GGA-PBE run on TaSiGe2 (space group R3m) finished: density of electronic states g(E) within roughly 0.2 eV on either side of the Fermi level = 0.653 states/eV per atom, avg. Fermi velocity vF = 2.875 10⁵ m/s
GGA-PBE run on ClRb (space group Pm-3m), +1% biaxial strain in the (110) plane, other dimensions held finished: electron effective mass m* = 0.37 m0 [measured: unstrained ClRb (phase not stated): electron mass = 1.03 m_e (polaron mass, at 5 K or lower, cyclotron resonance)]
LAK run on TaNb3CN3 (space group Pmm2), +1% uniaxial strain along [001] finished: density of electronic states g(E) within roughly 0.2 eV on either side of the Fermi level = 0.388 states/eV per atom, E(ε) − E(0) = 1.503 meV atom⁻¹, σ_uniaxial (tensile > 0) = 4.730 GPa
revPBE run on HfO2 (space group P42/nmc) finished: total-energy difference E − E_Pbca = 48.61 meV atom⁻¹
MACE-MPA-0 (machine-learned potential) run on N3NbTa2 (space group P-6) finished: G_VRH = 99.38 GPa, polycrystalline Young's modulus (Hill) = 273.1 GPa, C11 = 485.7 GPa, C12 = 319.4 GPa, C13 = 266.4 GPa, C33 = 581.6 GPa
GGA-PBEsol run on CsCu2I3 (space group Cmcm), +2.25% biaxial strain in the (010) plane, other dimensions held finished: electron effective mass m* = 0.25 m0
PBEsol+D3(BJ) run on alpha-SnCN2H5I3 (space group Amm2) finished: electron effective mass m* = 0.19 m0
r2SCAN+rVV10 run on tetragonal OPb finished: C11 = 74.68 GPa, C12 = 74.81 GPa, C13 = 19.11 GPa, C33 = 23.69 GPa, C44 = 21.63 GPa
SevenNet-0 (machine-learned potential) run on In4N8Sc3Y (space group P3m1), -1% biaxial strain in the (11-20) plane finished: mean atomic volume = 15.6 Å³/atom
GGA-PBEsol run on rock salt BrK (space group Fm-3m) finished: calculated density = 2.804 g/cm^3, average nearest-neighbor distance ⟨dNN⟩ = 3.278 angstrom, a-axis length = 6.556 angstrom, average distance from the Br site to its 6 nearest neighbors = 3.278 angstrom [measured: density = 2.75 g/cm³ (cubic, specific gravity), a = 6.59 Å (298 K)]
AM05 run on AgAs2CaCo (space group I-4m2), -0.5% biaxial strain in the (001) plane finished: density of electronic states g(E) within roughly 0.4 eV on either side of the Fermi level = 0.741 states/eV per atom, maximum site-projected spin moment = 1.136 μ_B
SevenNet-0 (machine-learned potential) run on Cd2ZnSSe2 (space group Cm), +2% biaxial strain in the (100) plane, other dimensions held finished: E(ε) − E(0) = 6.858 meV atom⁻¹, average in-plane normal stress (+ tensile, − compressive) = 2.000 GPa
MACE-MPA-0 (machine-learned potential) run on Al2As6Ga2InY (space group Cm) finished: formation energy per atom = -0.42 eV per atom
PET-MAD-S 1.6+D3(BJ) (machine-learned potential) run on M'-O4TaY, +1% biaxial strain in the (100) plane finished: mean atomic volume = 12.3 Å³/atom [measured: unstrained O4TaY (P2/c): volume = 12.25 Å³/atom (diffraction)]
PBE+U run on Al2Ba2FeO6 (space group C2/m) finished: a-axis length = 10.03 angstrom, b lattice parameter = 5.882 angstrom, lattice constant c = 6.177 angstrom, ∠(a, c) of the conventional cell = 114.1 degrees
MACE-MPA-0 (machine-learned potential) run on CdHgSSe (space group R3m), -1.5% uniaxial strain along [0001], other dimensions held (remark: without LO-TO splitting) finished: highest-frequency Γ mode without LO–TO splitting = 244 cm⁻¹
rigid-ion Morse (force field) run on BaO6SnSrZr (space group P42/mmc) finished: G_VRH = 97.19 GPa, polycrystalline Young's modulus (Hill) = 244.1 GPa, ω_max(Γ) of the simulation cell = 923.8 cm⁻¹, energy per atom referenced to the F-43m atomic arrangement = 1.420 meV atom⁻¹, Poisson's ratio νH in the Hill approximation = 0.256, longitudinal sound speed in the polycrystalline material = 6.902 km s⁻¹
GGA-PBEsol run on NbO6Pb2Sc (space group Amm2), +1.5% uniaxial strain along [100], other dimensions held (remark: doubtful) finished: electron effective mass m* = 0.98 m0
PBE+D3(BJ) run on PtS2 (space group P-3m1), +1.6% uniaxial strain along [1-100] finished: average lateral strain = -0.680 %
GGA-PBE run on Ge5Ni6Tb2 (space group I4/mmm) finished: formation energy per atom = -0.55 eV per atom
HSE06@PBE run on high-temperature clinoenstatite (MgO3Si) finished: calculated minimum direct band gap = 6.446 eV [measured: MgO3Si (enstatite, Pbca): band gap = 8.8 eV (300 K, normal-incidence specular reflectance)]
LDA run on YAlO3 (space group I4/mcm) finished: electron effective mass m* = 0.60 m0
r²SCAN run on EuAlGe (space group P-6m2) finished: density of electronic states g(E) within roughly 0.2 eV on either side of the Fermi level = 0.919 states/eV per atom, avg. Fermi velocity vF = 2.479 10⁵ m/s, spin polarization around the Fermi energy = 58.10 %, maximum site-projected spin moment = 6.858 μ_B
PET-MAD-S 1.6+D3(BJ) (machine-learned potential) run on CaHfO6PbTi (space group I-4), +2% biaxial strain in the (110) plane, other dimensions held finished: E(ε) − E(0) = 10.86 meV atom⁻¹, average in-plane normal stress (+ tensile, − compressive) = 6.254 GPa